Simulation summary

Q: What does r2SCAN give for tetragonal Ti3Mn8Al5 intermetallic (I4/mmm)?
A: The net magnetic moment μ is 1.2 μB/atom.

Task: estimate the r2SCAN+rVV10 result for K3As7 (P63).
Answer: net magnetic moment μ 0.0 μB/atom

Task: estimate the r2SCAN+rVV10 result for orthorhombic calcium iron oxide (Ca2Fe2O5) (Ima2).
Answer: maximum local magnetic moment 3.72 μ_B, volume magnetization μ_0M 0.00 T and E(lowest non-FM order) − E(FM) -304 meV per magnetic atom
Experiment gives Ca2Fe2O5 (Pnma) an ordered moment of 4.5 μB (for Fe, 4.2 K).

Task: estimate the r2SCAN result for cubic lutetium gold germanide (LuAuGe) (F-43m).
Answer: ΔE_f -0.8 eV/atom

Task: estimate the r2SCAN+rVV10 result for orthorhombic molybdenum fluoride (MoF4) (Fddd).
Answer: net magnetic moment μ 0.4 μB/atom

Q: What does r2SCAN+rVV10 give for monoclinic thallium silver hafnium selenide (Tl2Ag2HfSe4) (C2/m)?
A: The net magnetic moment μ is 0.0 μB/atom.

Q: What does PBE give for rock-salt EuTe?
A: The volume is 35 Å³ per atom.
Experimentally, it has a volume of 35.68 Å³/atom (diffraction).

Task: estimate the r2SCAN+rVV10 result for RbMnN (P4/nmm).
Answer: volume 23 Å³ per atom

Q: What does r2SCAN give for hexagonal CsNaPd3Pb4 intermetallic (P6/mmm)?
A: The ΔE_f is -0.3 eV/atom.

Task: estimate the PBE result for SrPt3Al2 (P6/mmm).
Answer: net magnetic moment μ 0.0 μB/atom

Q: What does r2SCANh give for tetragonal LiLaOS (P4/nmm)?
A: The calculated smallest direct gap is 4.28 eV and the density ρ is 4.58 g cm⁻³.

Q: What does DD-RSH-CAM with spin-orbit coupling give for monoclinic Ca3(CN2)Te2 (C2/m)?
A: The calculated bandgap is 2.7 eV.